HSE06 run on Mg2Zn3Se4Te [R3m], -3.6% uniaxial strain along [1-100], other dimensions held finished: calculated bandgap = 1.4 eV
HSE06+D3(BJ) run on La2SeF2Cl2 [R-3m], +2.4% uniaxial strain along [1-100], other dimensions held finished: lowest Γ-point phonon frequency excluding acoustic modes (imaginary reported as negative) = 56.03 cm^-1
PBEsol run on Sr3Cu2Mg2P4 [P-3m1] finished: Hill-averaged shear modulus GH = 47.06 GPa, modulus of elasticity (Hill average) = 114.0 GPa, C11 = 140.2 GPa, C12 = 39.42 GPa, C13 = 33.57 GPa
LDA run on Mg3CaO4 [Pmmm] finished: enthalpy of formation = -3.1 eV/atom
N12 run on ordered Mg0.25Hg0.75Te [P-4m2] (remark: without LO-TO splitting) finished: highest-frequency Γ mode without LO–TO splitting = 246 cm^-1
PBEsol run on CsAcTe2 [R-3m] finished: calculated bandgap = 1.7 eV
PET-MAD-S 1.6 (machine-learned potential) run on NaAgCdGeSe4 [I-4], +1% uniaxial strain along [100] finished: average volume per atom = 27 Å³/atom
r2SCAN run on CsLiMgO2 [C2/m] finished: lowest Γ-point phonon frequency excluding acoustic modes (imaginary reported as negative) = 37.09 cm^-1
N12 run on hcp Pd finished: density of electronic states g(E) within roughly 0.4 eV on either side of the Fermi level = 1.960 states/eV per atom, ħω_p (directional average) = 6.297 eV, unscreened plasma frequency along c = 6.315 eV, direction-averaged ρλ = 4.234 10⁻¹⁶ Ω m², in-plane ρ0 × λ (⊥ c) = 4.031 10⁻¹⁶ Ω m², ρ0λ along c = 4.708 10⁻¹⁶ Ω m²; vs observed: Pd (Fm-3m): plasma energy = 5.46 eV (Drude fit by eye to infrared optical constants)
r2SCAN run on FeB2 [P6/mmm], at the lattice parameters of MoB2 finished: net spin moment = 1.1 μB/atom
r²SCAN+D3(BJ) run on CuZnCl3 [Cmc21] finished: average volume per atom = 21 Å³/atom
LDA run on ordered Al0.25In0.5Ga0.25P0.25Sb0.75 [Pm] finished: enthalpy of formation = -0.1 eV/atom
r²SCAN+rVV10+SOC run on Mg2SnPbS2Se2 [Cm], +1% uniaxial strain along [001] finished: calculated Eg^dir = 1.420 eV
vdW-DF2 run on SrZnPd4 [Cmmm] finished: enthalpy of formation = -0.6 eV/atom
r2SCAN run on RbAg3Se2 [P-3m1] finished: calculated Eg^dir = 2.337 eV
PBEsol run on La2Al2SeS3 [Pm] finished: CBM effective mass = 0.40 m_e
r²SCAN+D3(BJ)-ATM run on fergusonite LuNbO4, [100] axis strained uniaxially by +2.4% finished: calculated Eg^dir = 4.230 eV
r2SCAN run on In6NP4As [P3m1], under 1 GPa pressure finished: lattice constant a = 4.078 Å, cell length c = 20.07 Å, crystallographic density Dx = 5.180 g cm⁻³, average nearest-neighbor distance = 2.458 Å, minimum first-shell coordination distance d_min of In = 2.168 Å, maximum first-shell In–neighbour separation r_max = 2.627 Å
PBEsol run on Cu2HfP2 [P-3m1] (remark: without LO-TO splitting) finished: highest-frequency Γ mode without LO–TO splitting = 358 cm^-1
PET-OMat-S (machine-learned potential) run on V3Cu [Cmmm] finished: lowest Γ-point phonon frequency excluding acoustic modes (imaginary reported as negative) = 88.90 cm^-1
PET-OMat-S+D3(BJ) (machine-learned potential) run on InSbS3 [Cmc21], [010] axis strained uniaxially by +1.2% (remark: without LO-TO splitting) finished: highest-frequency Γ mode without LO–TO splitting = 315 cm^-1
HSE06 run on BeCd3Se4 [I-42m] (remark: without LO-TO splitting) finished: highest-frequency Γ mode without LO–TO splitting = 450 cm^-1
r2SCAN run on Cs5HBr4 [I4/m] finished: frequency of the highest optical mode at Γ in the computed cell = 417.6 cm^-1
GW (G0W0 from PBE) run on half-Heusler TiPtGe [F-43m], +1.6% (001) biaxial strain, out-of-plane dimension fixed finished: calculated Eg^dir = 2.044 eV
MACE-MPA-0 (machine-learned potential) run on CaInAlGe2 [P3m1] finished: Hill-averaged shear modulus GH = 22.95 GPa, modulus of elasticity (Hill average) = 59.33 GPa, C11 = 79.36 GPa, C12 = 33.19 GPa, C13 = 30.73 GPa, C33 = 81.21 GPa
HSE06 run on TiW6 [R-3m] finished: calculated bandgap = 0.0 eV
LDA run on B1 TiC, [110] axis strained uniaxially by +1% finished: calculated bandgap = 0.0 eV
HSE06 run on ordered Sr0.75Ca0.25Sb2 [Cm] finished: average volume per atom = 31 Å³/atom
PBEsol+SOC run on La2CoSn [R3m] finished: density of electronic states g(E) within roughly 0.2 eV on either side of the Fermi level = 0.960 states/eV per atom
r²SCAN50+SOC run on CdTlGaSe2Te2 [C2] finished: calculated bandgap = 3.0 eV
r2SCAN run on ordered Mg0.5Zn0.5S0.75Se0.25 [Pm] finished: static dielectric constant = 8
PBEsol run on ε-Ti2N [P42/mnm] finished: density of electronic states g(E) within roughly 0.4 eV on either side of the Fermi level = 0.504 states/eV per atom, frequency of the highest optical mode at Γ in the computed cell = 657.2 cm^-1